Computed values

compound, space group, case, theory, result, observed
hexagonal-diamond Ge, -, -2.4% (10-10) biaxial strain, GFN1-xTB (tight binding), calculated band-gap energy 0.00 eV, -
W2CuAl5, P4/mmm, -0.8% uniaxial strain along [100], GGA-PBEsol, volume 14.4 A^3/atom, -
orthorhombic FeSbAs, Pmn21, -, LDA, lowest Γ-point phonon frequency excluding acoustic modes (imaginary reported as negative) 96.57 1/cm, -
monoclinic LaScO3, C2/m, -, GGA-PBE, volume 14.4 A^3/atom, LaScO3 (Pnma): volume = 13.31 Å³/atom (diffraction)